Simulation summary

MnGa2Se4 (I-4), -3.6% biaxial strain in the (001) plane by LDA → mean atomic volume 22.4 Å^3/atom; vs measured: unstrained MnGa2Se4 (I-4): volume = 24.76 Å³/atom (diffraction)
Ba₂LaAuO₆ (Fm3̄m) by PBEsol (remark: without LO-TO splitting) → ω_max(Γ) 699 cm^-1
Ti₂AuC (R3m) by PET-OMAD-S (machine-learned potential) → ΔH_f -0.73 eV per atom
ScHfCo₄ (F4̄3m) by r2SCAN → length of lattice vector a 6.783 angstrom, crystallographic density D_x 9.771 g/cm^3, nearest-neighbor distance averaged over all atoms 2.533 angstrom
PdNi₂Sn (P4/mmm) by HSE06 → mean atomic volume 13.7 Å^3/atom
Y₄SiSeS₂ (P2/m) by PBEsol → ΔH_f -1.79 eV per atom
Cd₅HgSe₄Te₂ (P3m1) by PBEsol+D3 (remark: doubtful: it includes the strain energy of another functional's geometry) → ΔH_f -0.38 eV per atom
ZrTa₂Nb₂ (C2/m) by PBEsol → Θ_D (elastic) 236.1 K
RuCuZn (P4/nmm) by HSE06 → ΔH_f -0.09 eV per atom
Rb5AgO2Te (P4/mmm) by HSE06 → calculated direct band gap 2.415 eV
Sr₂Ag₂NiO₂Se₂ (I4/mmm) by PBEsol → net magnetic moment μ 0.08 μB per atom
ordered AlP₀.₂Sb₀.₈ (R3m) by PBEsol (remark: doubtful: the gap is so narrow that the bands may be inverted) → hole effective mass m_h* harmonically averaged over directions 0.196 m_0
Mn3BiI3 (Pm) by r2SCAN (remark: not the ground state; doubtful: it relaxed to a cell whose proportions differ from the given one's by over 8%) → K_0 14 GPa
Zn4SiGeO8 (F-43m) by PBEsol → K_0 194 GPa
Zr6GaSi (Pm-3) by PBEsol → crystallographic density D_x 6.782 g/cm^3, nearest-neighbor distance averaged over all atoms 2.778 angstrom, length of lattice vector a 5.406 angstrom, average distance from the Zr site to its 14 nearest neighbors 3.141 angstrom
BP (R3̄m) by r2SCAN → crystallographic density D_x 2.971 g/cm^3, nearest-neighbor distance averaged over all atoms 1.867 angstrom, length of lattice vector a 3.209 angstrom, length of lattice vector c 15.71 angstrom, shortest B–X distance (X any atom) 1.776 angstrom; vs measured: BP (cubic, F-43m): density = 2.97 g/cm³
Ga₅B₃P₈ (R3m) by PET-MAD-S 1.6 (machine-learned potential) → mean atomic volume 16.9 Å^3/atom
GaAlN2 (R3m), +1% biaxial strain in the (0001) plane by PET-OMat-S (machine-learned potential) → elastic strain energy 3.009 meV/atom, direction-averaged in-plane stress σ_ip (positive for tension) 4.240 GPa
cubic perovskite CsHgF₃, -1.2% biaxial strain in the (111) plane by PBEsol → elastic strain energy 1.259 meV/atom, direction-averaged in-plane stress σ_ip (positive for tension) -0.703 GPa
ordered Sn₀.₄Si₀.₆ (Imm2) by LDA → mean atomic volume 24.4 Å^3/atom
NaZn₂AlTe₄ (I4̄2m) by HSE06 → mean atomic volume 31.5 Å^3/atom
AlB5N6 (P3m1), at 2.5 GPa by r2SCAN → mean atomic volume 6.6 Å^3/atom
Ga₂S₅ (C2/m) by rVV10 → K_0 25 GPa
ordered ZnS₀.₈Te₀.₂ (I4̄) by r2SCAN → effective mass of electrons 0.17 m_0
ordered In₀.₅Ga₀.₅Br₃ (C2) by HSE06+D3(BJ) → K_0 19 GPa
LiScIrSb (F4̄3m) by MACE-MPA-0 (machine-learned potential) → ΔH_f -0.77 eV per atom
CuPbBi (F4̄3m), at 3 GPa by CHGNet 0.3.0 (machine-learned potential) (remark: without LO-TO splitting) → ω_max(Γ) 108 cm^-1
AlIn₂Se₂P₂ (C2/m) by PBEsol → ΔH_f -0.20 eV per atom
CaBeZn₂O₄ (I4̄2m) by r2SCAN (remark: doubtful: it relaxed to a cell whose proportions differ from the given one's by over 8%) → hole effective mass m_h* harmonically averaged over directions 0.911 m_0
Ti₆PdSb₂ (P6̄2m) by rMS-RPBEl → density of states within about 0.2 eV of the Fermi energy 0.788 states/eV per atom
ordered Cs₂AuP₀.₅As₀.₅ (Amm2) by rev-vdW-DF2 → calculated band-gap energy 0.75 eV
ordered MnS₀.₂₅Te₀.₇₅ (R3m) by PET-OMat-S (machine-learned potential) (remark: not the ground state) → mean atomic volume 29.3 Å^3/atom